W2SeTe3 (P3m1), at 2 GPa by PBE+D3(BJ)-ATM -> V/N 22.5 Å³/atom
tetragonal Co₂ZrSi₂ (I4/mmm), -1.5% uniaxial strain parallel to [110] by SevenNet-0 (machine-learned potential) -> V/N 13.5 Å³/atom
rhombohedral CaMgS₂ (R3̄m) by PBEsol -> V/N 19.8 Å³/atom
half-Heusler YPtSb by optB88-vdW -> V/N 24.5 Å³/atom [experiment: volume = 23.05 Å³/atom (diffraction)]